{"formula": "monoclinic Mo4CoNi3Ge4", "sg": "#6", "xc": "DFT (PBEsol)", "average DOS within approximately ±0.4 eV of the Fermi level [states/eV per atom]": 0.802, "ΔH_mix relative to MoCoGe (Pnma) and MoNiGe (Pnma) [meV per atom]": 3.353}
{"formula": "triclinic Cu2ZrSTe2", "sg": "#2", "case": "neutral zirconium antisite on the copper site (Zr_Cu) (next to 1 Cu, 2 S, 2 Te and 2 Zr), 24-atom supercell, referenced to the pure elements", "xc": "MACE-MPA-0 (machine-learned potential)", "formation enthalpy [eV]": -0.48}
{"formula": "cubic Cs2LiCoC6N6", "sg": "#225", "case": "neutral carbon vacancy (V_C), 32-atom simulation cell", "xc": "HSE06 hybrid DFT", "mean outward NN displacement Δr around the defect [Å]": -1.102, "maximum atomic displacement in the host lattice [Å]": 1.102}
{"formula": "orthorhombic Pd2SnP", "sg": "#62", "case": "substitutional arsenic on the phosphorus site (As_P), 1/8 substitution", "xc": "HISS", "average DOS within approximately ±0.4 eV of the Fermi level [states/eV per atom]": 0.215}
{"formula": "cubic HfAg3S4", "sg": "#215", "xc": "DFT (PBEsol)", "average DOS within approximately ±0.4 eV of the Fermi level [states/eV per atom]": 0.704}
{"formula": "orthorhombic CdZn2S3(1 0 0) surface", "sg": "#44", "case": "7.7 Å slab", "xc": "HSE06 hybrid DFT", "nearest-neighbor distance averaged over all atoms [Å]": 2.324, "film thickness (nucleus to nucleus) [Å]": 6.291, "minimum interatomic distance [Å]": 2.268}
{"formula": "Mo3As", "sg": "Pm-3n", "xc": "DFT-LDA", "V/N [Å³ per atom]": 14.5}
{"formula": "rhombohedral W3P2N", "sg": "#155", "xc": "HSE06 hybrid DFT", "remark": "doubtful: it includes the strain energy of another functional's geometry", "enthalpy of formation [eV/atom]": -0.05}
{"formula": "tetragonal RbLiZnO2(1 0 0) surface", "sg": "#119", "case": "3.5 Å slab", "xc": "DFT (PBEsol)", "ionization potential [eV]": 4.04}
{"formula": "ScPd4Au3", "sg": "I4/mmm", "xc": "HSE06 hybrid DFT", "average DOS within approximately ±0.2 eV of the Fermi level [states/eV per atom]": 0.235}
{"formula": "monoclinic TaTi2SnS8", "sg": "#12", "case": "neutral sulfur vacancy (V_S) (site 3 of 4), 24-atom simulation cell", "xc": "rVV10", "average DOS within approximately ±0.4 eV of the Fermi level [states/eV per atom]": 0.448}
{"formula": "hexagonal NbCu2(11-20) surface", "sg": "#191", "case": "6.4 Å slab", "xc": "PET-OMAD-S (machine-learned potential)", "specific surface energy [J/m^2]": 2.06}
{"formula": "Ga3Al19In2Sb24", "sg": "P31m", "case": "middle pair", "xc": "HSE06 hybrid DFT", "calculated widest DOS gap near the Fermi level E_F [eV]": 1.107, "calculated HOMO-LUMO energy gap ΔE_HL [eV]": 1.107, "energy change ΔE on forming the pair from isolated defects [eV]": -0.031}
{"formula": "monoclinic Cu2In2Sb(1 0 0) surface", "sg": "#12", "case": "12.9 Å slab", "xc": "r2SCAN meta-GGA", "remark": "doubtful: it includes the strain energy of another functional's geometry", "specific surface energy [J/m^2]": 0.53}
{"formula": "hexagonal MnCuGa", "sg": "#187", "xc": "PET-OMat-S (machine-learned potential)", "elastic modulus C44 [GPa]": 45.77, "Poisson's ratio from the Hill-averaged bulk and shear moduli": 0.267, "polycrystalline longitudinal sound velocity [km s⁻¹]": 4.778, "transverse elastic wave velocity in the polycrystal [km s⁻¹]": 2.696, "Debye temperature (elastic) [K]": 374.6}
{"formula": "CrMnIrSi", "sg": "F-43m", "case": "(110) surface, 6.2 Å film", "xc": "DFT (PBEsol)", "remark": "doubtful", "specific surface energy [J/m^2]": 2.72}
{"formula": "rhombohedral KInI3", "sg": "#146", "xc": "r2SCAN+D3(BJ)", "calculated E_gap [eV]": 0.74}
{"formula": "triclinic SrMg9Pd3", "sg": "#2", "case": "neutral magnesium vacancy (V_Mg) (next to 7 Mg and 3 Pd), 26-atom supercell, referenced to the pure elements", "xc": "r2SCAN meta-GGA", "remark": "doubtful: it includes the strain energy of another functional's geometry", "formation enthalpy [eV]": 1.14}
{"formula": "monoclinic Cd5Hg7S12", "sg": "#6", "xc": "DFT (PBEsol)", "mean interatomic distance between cadmium and its 4 nearest neighbouring atoms [Å]": 2.528, "mean interatomic distance between mercury and its 4 nearest neighbouring atoms [Å]": 2.548}
{"formula": "GdNbO4", "sg": "P2/c", "xc": "SevenNet-l3i5 (machine-learned potential)", "V/N [Å³ per atom]": 13.0}
{"formula": "tetragonal TiRh2Sn", "sg": "#139", "xc": "DFT-LDA", "average DOS within approximately ±0.4 eV of the Fermi level [states/eV per atom]": 0.648}
{"formula": "GdVO4", "sg": "I41/amd", "case": "(100) surface, 7.2 Å film", "xc": "HSE06 hybrid DFT", "max. atomic spin moment m_s [Bohr magnetons]": 6.927}
{"formula": "MnAsSeS3", "sg": "P-1", "xc": "MACE-MPA-0 (machine-learned potential)", "remark": "doubtful: it includes the strain energy of another functional's geometry", "enthalpy of formation [eV/atom]": -0.27}
{"formula": "monoclinic Sr2Au2Sn", "sg": "#12", "xc": "DFT (PBEsol)", "V/N [Å³ per atom]": 26.7}
{"formula": "tetragonal Ba2PtZn3Ga4", "sg": "#115", "case": "substitutional aluminum on the platinum site (Al_Pt), 1/4 substitution", "xc": "HSE06 hybrid DFT", "average DOS within approximately ±0.4 eV of the Fermi level [states/eV per atom]": 0.396}
{"formula": "Mg2Rh2Al", "sg": "P4/mbm", "xc": "r2SCAN+rVV10", "average DOS within approximately ±0.2 eV of the Fermi level [states/eV per atom]": 0.248}
{"formula": "wolframite-type gallium orthotantalate", "case": "substitutional gadolinium on the tantalum site (Gd_Ta), 1/4 substitution", "xc": "MACE-MPA-0 (machine-learned potential)", "substitutional energy [eV]": 3.58}
{"formula": "monoclinic CdZn4SeTe4", "sg": "#8", "case": "substitutional silver on the cadmium site (Ag_Cd), 1/5 substitution", "xc": "r2SCAN meta-GGA", "substitutional energy [eV]": 1.54}
{"formula": "trigonal Pt5SSe5Te4", "sg": "#156", "case": "substitutional bismuth on the selenium site (Bi_Se) (site 2 of 5), 1/15 substitution", "xc": "HSE06+D3(BJ)", "substitutional energy [eV]": -0.05}
{"formula": "gamma-indium(II) selenide", "case": "atomically thin sheet, N = 2 layers", "xc": "PBEsol+D3", "conduction band minimum below the vacuum level [eV]": 4.58, "experimental value": "InSe (layered, R3m): electron affinity 4.45 eV (few layers)"}
{"formula": "SrAgP", "sg": "P63/mmc", "case": "Ca substituting for Sr, 1 in 18", "xc": "vdW-DF-cx", "calculated widest DOS gap near the Fermi level E_F [eV]": 0.277, "calculated HOMO-LUMO energy gap ΔE_HL [eV]": 0.277}
{"formula": "TaMo3C2N2", "sg": "P-6m2", "case": "(11-20) surface, 5.8 Å film", "xc": "HSE06 hybrid DFT", "calculated E_gap [eV]": 0.00}